1. CrB-type calcium monosilicide: PBEsol V/N 23.0 Å^3/atom [experiment: volume 24.22 Å³/atom (diffraction)]
2. cubic dilithium sulfide, [110], [001] shear strain component = +1.5%: GW (G₀W₀@PBE) computed E<sub>gap</sub> 4.97 eV
3. antifluorite Rb2S [Fm-3m]: PET-OMAD-S (machine-learned potential) Hill-averaged shear modulus G<sub>H</sub> 7.35 GPa, Hill Young's modulus E<sub>H</sub> 19.56 GPa, c<sub>11</sub> 31.74 GPa, c<sub>12</sub> 13.08 GPa, c<sub>44</sub> 6.26 GPa, ν<sub>VRH</sub> 0.331
4. TiPtCoAl [P4mm]: PBE DOS near E<sub>F</sub> (about ±0.2 eV) 0.887 states/eV per atom, average band velocity magnitude at E<sub>F</sub> 2.768 10⁵ m/s